First-principles data

1. Cu2 Ge1 S2 Se1 (space group Imm2), -1% (001) biaxial strain: r²SCAN lattice parameter along the a axis 3.792 Å, lattice parameter b 11.15 Å, lattice parameter c 5.442 Å, D_calc 4.948 g/cc, average nearest-neighbor distance ⟨dNN⟩ 2.274 Å, shortest Ge nearest-neighbour distance 2.219 Å
2. Ca2NiN2 (space group I4/mmm): r²SCAN lattice parameter along the a axis 3.558 Å, lattice parameter c 12.07 Å, D_calc 3.628 g/cc, average nearest-neighbor distance ⟨dNN⟩ 2.027 Å [expt.: a = 3.572, c = 12.194 Å (297 K, diffraction)]
3. Al3 As2 In1 Sb2 (space group R3m), pressure: 1.5 GPa: HSE06 lattice parameter along the a axis 4.232 Å, lattice parameter c 41.51 Å, D_calc 4.559 g/cc, average nearest-neighbor distance ⟨dNN⟩ 2.551 Å, shortest As nearest-neighbour distance 2.436 Å, maximum distance from As to its first-shell neighbors 2.634 Å
4. C1 Ge2 Si3 (space group I-4m2): r²SCAN lattice parameter along the a axis 3.623 Å, lattice parameter c 15.62 Å, D_calc 3.913 g/cc, average nearest-neighbor distance ⟨dNN⟩ 2.193 Å, shortest C nearest-neighbour distance 2.065 Å, maximum distance from C to its first-shell neighbors 2.065 Å
5. Ga3SiCN3 (space group Pm): r²SCAN lattice parameter along the a axis 5.141 Å, lattice parameter b 3.145 Å, lattice parameter c 5.456 Å, D_calc 5.482 g/cc, average nearest-neighbor distance ⟨dNN⟩ 1.871 Å, lattice angle β of the conventional cell 90.33 degrees
6. NaAgYInI6 (space group R3), +1% biaxial strain in the (0001) plane: HSE06 lattice parameter along the a axis 8.002 Å, lattice parameter c 22.18 Å, D_calc 4.439 g/cc, average nearest-neighbor distance ⟨dNN⟩ 3.106 Å, shortest I nearest-neighbour distance 3.042 Å, maximum distance from I to its first-shell neighbors 3.559 Å
7. Ge2 Ta1 V2 Zr1 (space group P4mm): r²SCAN lattice parameter along the a axis 3.644 Å, lattice parameter c 7.203 Å, D_calc 9.019 g/cc, average nearest-neighbor distance ⟨dNN⟩ 2.613 Å, avg. distance from Zr to its 5 NNs 2.712 Å
8. ZrP2O6F2 (space group P-3m1): r2SCAN+D3(BJ) lattice parameter along the a axis 5.460 Å, D_calc 3.181 g/cc, average nearest-neighbor distance ⟨dNN⟩ 1.566 Å
9. Mg3 N1 Sb1 (space group Pm-3m), pressure: 4 GPa: r²SCAN lattice parameter along the a axis 4.279 Å, D_calc 4.422 g/cc, average nearest-neighbor distance ⟨dNN⟩ 2.317 Å, shortest Sb nearest-neighbour distance 3.026 Å, maximum distance from Sb to its first-shell neighbors 3.026 Å, volume strain εV -4.107 %
10. Ga2GeSe (space group I-42d), at 4 GPa: HSE06 lattice parameter along the a axis 5.636 Å, lattice parameter c 11.40 Å, D_calc 5.340 g/cc, average nearest-neighbor distance ⟨dNN⟩ 2.420 Å
11. F2 O1 Se1 (space group P2_1/m), pressure: 3 GPa: HSE06+D3 lattice parameter along the a axis 3.909 Å, lattice parameter b 6.996 Å, lattice parameter c 4.420 Å, D_calc 3.899 g/cc, average nearest-neighbor distance ⟨dNN⟩ 1.668 Å, shortest F nearest-neighbour distance 1.757 Å
12. Cd2 Hg3 S3 Se2 (space group Imm2), -2.4% (001) biaxial strain: r²SCAN lattice parameter along the a axis 4.155 Å, lattice parameter b 4.158 Å, lattice parameter c 30.99 Å, D_calc 6.704 g/cc, average nearest-neighbor distance ⟨dNN⟩ 2.570 Å, shortest Hg nearest-neighbour distance 2.563 Å
13. ordered AlP0.5Sb0.5 (space group P-4m2), -2% (110) biaxial strain: r²SCAN lattice parameter along the a axis 4.109 Å, lattice parameter c 5.721 Å, D_calc 3.555 g/cc, average nearest-neighbor distance ⟨dNN⟩ 2.460 Å, shortest P nearest-neighbour distance 2.413 Å, maximum distance from P to its first-shell neighbors 2.413 Å
14. Au1 Pd1 Zn1 (space group I4mm), +1.5% (001) biaxial strain: r²SCAN lattice parameter along the a axis 2.989 Å, lattice parameter c 10.20 Å, D_calc 13.43 g/cc, average nearest-neighbor distance ⟨dNN⟩ 2.620 Å, shortest Pd nearest-neighbour distance 2.582 Å, maximum distance from Pd to its first-shell neighbors 2.989 Å
15. wurtzite CdSe (space group P6_3mc): HSE06 lattice parameter along the a axis 4.348 Å, lattice parameter c 7.088 Å, D_calc 5.478 g/cc, average nearest-neighbor distance ⟨dNN⟩ 2.659 Å, shortest Cd nearest-neighbour distance 2.659 Å, maximum distance from Cd to its first-shell neighbors 2.665 Å [expt.: a = 4.298, c = 7.002 Å (wurtzite, 298 K, X-ray diffraction), density = 5.68 g/cm³ (hexagonal, single crystal, 293 K)]
16. Al1 Nb2 W1 (space group P4/mmm): r²SCAN lattice parameter along the a axis 3.335 Å, lattice parameter c 6.075 Å, D_calc 9.747 g/cc, average nearest-neighbor distance ⟨dNN⟩ 2.798 Å, avg. distance from Nb to its 14 NNs 2.990 Å
17. F1 Na1 O4 S1 Zn1 (space group C2/c): HSE06 lattice parameter along the a axis 6.711 Å, lattice parameter b 8.637 Å, lattice parameter c 7.160 Å, D_calc 3.566 g/cc, average nearest-neighbor distance ⟨dNN⟩ 1.677 Å, lattice angle β of the conventional cell 114.1 degrees
18. Al2 Mg2 S3 Te2 (space group P-3m1), -1.6% (0001) biaxial strain: HSE06+D3 lattice parameter along the a axis 3.866 Å, lattice parameter c 16.22 Å, D_calc 3.592 g/cc, average nearest-neighbor distance ⟨dNN⟩ 2.407 Å, shortest Al nearest-neighbour distance 2.161 Å, maximum distance from Al to its first-shell neighbors 2.161 Å
19. Co4HfZrSi4 (space group Cmmm): r²SCAN lattice parameter along the a axis 5.246 Å, lattice parameter b 9.573 Å, lattice parameter c 5.246 Å, D_calc 7.787 g/cc, average nearest-neighbor distance ⟨dNN⟩ 2.351 Å
20. Sc2InAlN4 (space group P3m1), at 8 GPa: r²SCAN lattice parameter along the a axis 3.603 Å, lattice parameter c 8.851 Å, D_calc 4.803 g/cc, average nearest-neighbor distance ⟨dNN⟩ 2.055 Å, shortest In nearest-neighbour distance 2.080 Å, maximum distance from In to its first-shell neighbors 2.413 Å
21. As3 Cd1 Ge1 In2 Sb1 (space group Cm), uniaxial strain ∥ [010]: -0.75%: r²SCAN lattice parameter along the a axis 8.711 Å, lattice parameter b 8.652 Å, lattice parameter c 7.389 Å, D_calc 5.578 g/cc, average nearest-neighbor distance ⟨dNN⟩ 2.547 Å, shortest Sb nearest-neighbour distance 2.628 Å
22. B1 Cl3 (space group P6_3/m), pressure: 4 GPa: HSE06+D3 lattice parameter along the a axis 5.686 Å, lattice parameter c 5.929 Å, D_calc 2.344 g/cc, average nearest-neighbor distance ⟨dNN⟩ 1.723 Å, shortest B nearest-neighbour distance 1.723 Å, maximum distance from B to its first-shell neighbors 1.723 Å [expt.: B1 Cl3 (B1 Cl3 type, P63/m) at ambient pressure: a = 6.08, c = 6.55 Å (108 K); B1 Cl3 (hexagonal, P63) at ambient pressure: density = 1.8 g/cm³ (calculated from unit cell)]
23. Al1 Cd2 N4 P1 (space group Pmn2_1): r²SCAN lattice parameter along the a axis 6.124 Å, lattice parameter b 5.931 Å, lattice parameter c 5.310 Å, D_calc 5.835 g/cc, average nearest-neighbor distance ⟨dNN⟩ 1.828 Å, avg. distance from P to its 4 NNs 1.664 Å
24. Mg1 Sn1 Zr6 (space group P-6m2): PBEsol lattice parameter along the a axis 6.243 Å, lattice parameter c 5.117 Å, D_calc 6.637 g/cc, average nearest-neighbor distance ⟨dNN⟩ 3.099 Å
25. As1 Cu1 F1 Sr1 (space group P4/nmm): r²SCAN lattice parameter along the a axis 4.101 Å, lattice parameter c 8.625 Å, D_calc 5.612 g/cc, average nearest-neighbor distance ⟨dNN⟩ 2.456 Å, shortest As nearest-neighbour distance 2.429 Å, maximum distance from As to its first-shell neighbors 2.429 Å
26. Al2 Ga1 In5 O12 (space group P1), +1% (100) biaxial strain: r²SCAN lattice parameter along the a axis 6.033 Å, lattice parameter b 6.179 Å, lattice parameter c 6.209 Å, D_calc 6.388 g/cc, average nearest-neighbor distance ⟨dNN⟩ 1.971 Å, shortest O nearest-neighbour distance 1.891 Å
27. Be1 Cd2 O3 (space group Imm2), -1.6% (001) biaxial strain: HSE06 lattice parameter along the a axis 3.119 Å, lattice parameter b 9.685 Å, lattice parameter c 4.854 Å, D_calc 6.385 g/cc, average nearest-neighbor distance ⟨dNN⟩ 1.827 Å, shortest O nearest-neighbour distance 1.612 Å
28. Be1 Hg1 Mg2 Te6 Zn2 (space group C2): r²SCAN lattice parameter along the a axis 6.220 Å, lattice parameter b 18.68 Å, lattice parameter c 6.227 Å, D_calc 5.299 g/cc, average nearest-neighbor distance ⟨dNN⟩ 2.618 Å, lattice angle β of the conventional cell 90.10 degrees
29. F6 Nb1 Zn1 (space group P312), pressure: 20 GPa: r²SCAN lattice parameter along the a axis 4.568 Å, lattice parameter c 4.614 Å, D_calc 5.422 g/cc, average nearest-neighbor distance ⟨dNN⟩ 1.939 Å, shortest Nb nearest-neighbour distance 1.946 Å, maximum distance from Nb to its first-shell neighbors 1.946 Å
30. Be3 Se1 Te3 Zn1 (space group Pm), +2% (100) biaxial strain: HSE06 lattice parameter along the a axis 6.886 Å, lattice parameter b 4.065 Å, lattice parameter c 7.081 Å, D_calc 4.943 g/cc, average nearest-neighbor distance ⟨dNN⟩ 2.394 Å, shortest Se nearest-neighbour distance 2.288 Å
31. layered hexagonal MgMoN2: r²SCAN lattice parameter along the a axis 2.911 Å, lattice parameter c 10.52 Å, D_calc 6.379 g/cc, average nearest-neighbor distance ⟨dNN⟩ 2.127 Å, shortest Mg nearest-neighbour distance 2.148 Å, maximum distance from Mg to its first-shell neighbors 2.148 Å [expt.: a = 2.911, c = 10.55 Å (powder XRD)]
32. Al2 As1 Ga3 Sb4 (space group Imm2), uniaxial strain ∥ [010]: -0.75%: HSE06 lattice parameter along the a axis 4.285 Å, lattice parameter b 4.256 Å, lattice parameter c 30.36 Å, D_calc 4.949 g/cc, average nearest-neighbor distance ⟨dNN⟩ 2.607 Å, shortest As nearest-neighbour distance 2.523 Å